With MACE-MPA-0 (machine-learned potential), we obtain for B2 PdAl [Pm-3m] (+3.38% shear strain between [110] and [001]) an energy relative to the unstrained cell of 3.943 meV/atom and a shear stress of 2.608 GPa.
With r2SCAN, we obtain for Ir4RhAl5 [P4/m, No. 83] a resistivity from phonons at 300 K (in the basal plane) of 5.187 μΩ cm, a resistivity from phonons at 300 K (along c) of 6.218 μΩ cm, an electron-phonon coupling constant λ of 0.124 and an electrons' mean free path at 300 K of 71.72 nm.
With HSE06, we obtain for Pb6CdSTe6 [R3m, No. 160] (+1.5% biaxial strain in (0001), no Poisson relaxation) a mean distance to the nearest neighbour of 3.181 Å, a shortest distance from Pb to its first shell of neighbours of 3.055 Å and a longest distance from Pb to its first shell of neighbours of 3.298 Å.
With optB88-vdW, we obtain for ordered HfTiAs0.5Sb0.5 [I4mm, No. 107] a volume of 19.0 Å³/atom.
With SevenNet-0 (machine-learned potential), we obtain for In3Al2GaSb6 [P31m, No. 157] (+0.75% (0001) biaxial strain) a lowest optical phonon at the zone centre (negative if imaginary) of 44.11 cm⁻¹.
With vdW-DF2, we obtain for Mg3MoN4 [Pmn21, No. 31] a volume of 13.7 Å³/atom.
Calculations on ordered ZrTa0.5Nb0.5Ge [Immm, No. 71] (+1.5% (001) biaxial strain) with PBEsol yield a lowest optical phonon at the zone centre (negative if imaginary) of 110.5 cm⁻¹.
Calculations on Mo4Pt3Ir [Cmm2, No. 35] with PBEsol yield a calculated band gap of 0.00 eV.
Calculations on CoAlGe [P4/nmm] (+2% biaxial strain in the (110) plane, other dimensions held) with HSE06 yield a density of states within about 0.2 eV of the Fermi level of 0.261 states/eV per atom, a spin polarisation near the Fermi level of -1.34 %, a largest spin moment on one atom of 0.998 μB, an energy relative to the unstrained cell of 10.59 meV/atom and a mean in-plane stress, positive in tension of 5.824 GPa.
Experimentally, Nb5Ni (Fd-3m) at ambient pressure has a volume of 16.44 Å³/atom (diffraction). Calculations on Nb5Ni [Cmmm, No. 65] (external pressure of 10 GPa) with r2SCAN yield a volume of 15.9 Å³/atom.
Calculations on CoRhPt4Al6 [I4/mmm, No. 139] with revTPSS yield a density of states within about 0.4 eV of the Fermi level of 0.373 states/eV per atom.
Calculations on Mg2SrS3 [P-3m1, No. 164] with PET-OMAD-S (machine-learned potential) yield a shear modulus (Hill average) of 41.54 GPa, a Young's modulus (Hill average) of 103.0 GPa, an elastic constant C11 of 115.6 GPa, an elastic constant C12 of 40.28 GPa, an elastic constant C13 of 38.41 GPa and an elastic constant C33 of 126.6 GPa.
Calculations on RbGeP [R3m, No. 160] with PET-OMat-S (machine-learned potential) yield a volume of 27.9 Å³/atom.
With DSH, we obtain for Na2InGaH4 [Amm2] (+0.8% uniaxial strain along [001]) a calculated smallest direct gap of 1.908 eV.
Calculations on InAlO3 [R-3, No. 148] with PET-OMAD-S (machine-learned potential) yield an elastic constant C44 of 86.94 GPa, a Poisson's ratio (Hill average) of 0.293, a longitudinal speed of sound in a polycrystal of 7.288 km/s, a transverse speed of sound in a polycrystal of 3.946 km/s and an elastic Debye temperature of 597.4 K.
Calculations on ZrSn2CuN [P4/mmm, No. 123] with PET-OMAD-S (machine-learned potential) (remark: without LO-TO splitting) yield a highest zone-center phonon of 479 cm-1.